DFT results

CuZn intermetallic (R-3m), (10-10) facet, t_film = 6.0 Å by DFT-PBEsol -> E_surf 1.33 J m⁻²
3R-MoSe2 (R3m), sheet, 3 layers by rev-vdW-DF2 -> theoretical bandgap energy 0.92 eV [experiment: MoSe2 (R3m): optical gap = 1.54 eV (nanostructure, 1 layer, photoluminescence)]
(1 1 0)-oriented GaSb-I surface, t_film = 10.8 Å by LAK -> electron affinity χ 3.86 eV [experiment: electron affinity = 4.06 eV (single crystal, (110) face, photoelectric threshold minus gap)]
TiVO3 (R3c), neutral Ti-on-V antisite, 40-atom cell by DFT-PBEsol (remark: not the ground state; doubtful: the moment doesn't fit the electron count, so bands are partly filled on this k-mesh) -> net magnetic moment of the simulation cell (spin only) 9.713 μB, maximum spin magnetic moment on a single atom 1.107 μB
HfZr3Au6In6 intermetallic (Fmm2), V_In[0] center (next to 6 Au, 1 Hf, 2 In and 3 Zr), 32-atom supercell by DFT-PBE -> average outward breathing displacement of the defect's nearest neighbours -0.095 Å, largest displacement magnitude among host-lattice atoms 0.332 Å
ruthenium palladium silicide (RuPdSi4) (R-3m), (11-20) facet, t_film = 4.0 Å by DFT-PBE -> E_surf 1.04 J m⁻²
(11-20)-oriented ordered Sn0.25Si0.75 surface (P3m1), d_slab = 8.0 Å, hydrogen termination by hybrid DFT (HSE06) -> electron affinity χ 2.93 eV
tantalum niobium vanadium nitride (Ta4NbVN6) (P-6) by PET-OMAD-S (machine-learned potential) -> isotropic shear modulus μ (Hill approximation) 170.8 GPa, polycrystalline Young's modulus (Hill) 427.8 GPa, elastic stiffness coefficient c11 477.4 GPa, elastic stiffness coefficient c12 213.4 GPa, elastic stiffness coefficient c13 147.6 GPa, elastic stiffness coefficient c33 624.8 GPa
(10-10)-oriented L11 PtCu surface, t_film = 5.5 Å by DFT-PBE -> E_surf 1.76 J m⁻²
ScGaAlInO6 (R3) by RPBE -> conduction-band effective mass 0.35 m_0
RuRh (R-3m), (11-20) surface, 5.4 Å film by MACE-MPA-0 (machine-learned potential) -> E_surf 2.62 J m⁻²
Al2PAs (P3m1), (11-20) surface, 3.9 Å film by SevenNet-l3i5 (machine-learned potential) -> E_surf 0.63 J m⁻²
B6N3Sb2P (P31m) by PBE+rVV10L -> near-Fermi-level density of states (DOS, window half-width ≈ 0.4 eV) 0.154 states/eV per atom
Ge7Si3 (Cm), neutral Ge-on-Si antisite (site 2 of 3), 30-atom cell, Si-rich by DFT-PBE (remark: doubtful: it includes the strain energy of another functional's geometry) -> E_f -0.04 eV
HfZrS2Te2 (Pm), sheet, number of layers: 1 by DFT (LDA) (remark: doubtful) -> near-Fermi-level density of states (DOS, window half-width ≈ 0.2 eV) 0.217 states/eV per atom
2H-VS2, sheet, number of layers: 1 by rev-vdW-DF2 -> magnetic moment 0.30 μB/atom